1. tetragonal Sc$_2$BC$_2$ (I4/mmm, no. 139), neutral B on the C site (BC), -0.75% biaxial (001) strain, 25-atom supercell, elemental reference states: DFT (PBEsol) defect formation energy 1.23 eV
2. rhombohedral ordered In$_{1.5}$Al$_{0.5}$O$_3$ (R3, no. 146), substitutional Hg impurity at the In site (HgIn) (site 3 of 3), substituted fraction x = 1/12: rSCAN total spin magnetic moment of the cell 1 μ_B, maximum spin magnetic moment on a single atom 0.113 μ_B
3. β-ZnPd (P4/mmm, no. 123): DFT (PBE) unit-cell parameter a 2.912 angstrom, lattice parameter c 3.409 angstrom; vs experiment: a = 2.899, c = 3.346 Å (diffraction)
4. rock-salt yttrium nitride: B3LYP calculated VBM–CBM gap 1.63 eV; vs experiment: band gap = 1.5 eV
5. M'-yttrium tantalate: HSEsol calculated largest energy gap near the Fermi level 5.527 eV, calculated occupied-unoccupied gap 5.527 eV; vs experiment: band gap = 5.1 eV (powder, absorption edge and luminescence excitation)
6. rhombohedral AuGaTe$_2$ (R3m, no. 160): DFT (PBE) unit-cell parameter a 4.525 angstrom, lattice parameter c 21.56 angstrom, theoretical density 6.801 g/cm^3, avg. NN distance r$_{NN}$ 2.697 angstrom, shortest interatomic distance d$_{min}$ 2.647 angstrom
7. orthorhombic ordered W$_{0.75}$Mo$_{0.25}$ (Cmmm, no. 65): DFT-LDA average volume per atom 15.4 Å3/atom
8. orthorhombic Ti$_4$C$_2$Te$_3$Se (Amm2, no. 38): DFT-LDA (remark: doubtful: it includes the strain energy of another functional's geometry) ΔE$_f$ -0.49 eV atom⁻¹
9. monoclinic NaLi$_3$Al$_4$O$_8$ (C2, no. 5): DFT (PBEsol) average volume per atom 11.1 Å3/atom
10. rhombohedral rhodium aluminide (R$\bar{3}$m, no. 166): SCAN (remark: doubtful) near-Fermi-level density of states (DOS, window half-width ≈ 0.4 eV) 0.271 states/eV per atom
11. monoclinic TiSnSe$_4$ (C2/m, no. 12), nanosheet, 1-layer-thick film: DFT-LDA (remark: doubtful: it includes the strain energy of another functional's geometry) ΔE$_f$ -0.61 eV atom⁻¹
12. monoclinic MgCd$_2$C$_3$N$_6$ (C2/m, no. 12): DFT (PBEsol) average volume per atom 12.3 Å3/atom
13. orthorhombic ordered PbS$_{0.8}$Se$_{0.2}$(010) surface (Immm, no. 71), 5.9 Å thick layer: PET-OMat-S (machine-learned potential) surface formation energy 0.09 J/m2
14. CrB-type ZrNi(110) surface, 12.5 Å thick layer: PW91 near-Fermi-level density of states (DOS, window half-width ≈ 0.2 eV) 0.815 states/eV per atom
15. monoclinic SnSSe (C2/m, no. 12), nanosheet, 1-layer-thick film: PBE+D3(BJ) cleavage energy E$_{cl}$ 0.34 J/m2
16. monoclinic LaYTa$_2$O$_8$ (P2, no. 3): MS2 calculated largest energy gap near the Fermi level 4.136 eV, calculated occupied-unoccupied gap 4.136 eV
17. 1T-hafnium diselenide, substitutional Bi impurity at the Se site (BiSe), substituted fraction x = 1/18: vdW-DF-C09 (remark: doubtful: it includes the strain energy of another functional's geometry) substitutional energy 2.83 eV
18. HfTiMoN3 (Pm): DFT (PBE) ΔE$_f$ -1.20 eV atom⁻¹
19. rhombohedral Ca$_2$NI(11$\bar{2}$0) surface (R$\bar{3}$m, no. 166), 3.8 Å thick layer: DFT (PBEsol) E$_{vac}$ − E$_{VBM}$ 3.40 eV
20. rhombohedral BiRuO$_3$ (R3c, no. 161), substitutional Sn impurity at the Bi site (SnBi), substituted fraction x = 1/6: r2SCAN meta-GGA unit-cell parameter a 5.739 angstrom, lattice parameter c 12.51 angstrom, average distance from the dopant site to its 6 nearest neighbors 2.247 angstrom, change in average atomic volume -1.912 %
21. rhombohedral SnSb$_2$Te$_4$ (R$\bar{3}$m, no. 166): rev-vdW-DF2 unit-cell parameter a 4.366 angstrom, lattice parameter c 41.51 angstrom, theoretical density 6.343 g/cm^3, avg. NN distance r$_{NN}$ 3.084 angstrom, average spacing between adjacent layers 13.84 angstrom; vs experiment: a = 4.298 Å (300 K, hexagonal setting, synchrotron powder XRD), density = 6.493 g/cm³ (trigonal, calculated from lattice parameters)
22. monoclinic Hf$_2$ZrTi$_3$NiAl$_2$ (Pm, no. 6): SevenNet-0 (machine-learned potential) bulk modulus 102 GPa
23. C15 MgCu$_2$, neutral Mg-site vacancy (VMg), 24-site supercell, μ_Cu at the Cu-rich limit: PBE+D3(BJ) (remark: doubtful: it includes the strain energy of another functional's geometry) defect formation energy 1.79 eV
24. In5AlP6 (P-4m2), neutral In vacancy (site 3 of 3), 24-atom cell: DFT (PBE) (remark: doubtful: the moment doesn't fit the electron count, so bands are partly filled on this k-mesh) total spin magnetic moment of the cell 1.344 μ_B, maximum spin magnetic moment on a single atom 0.167 μ_B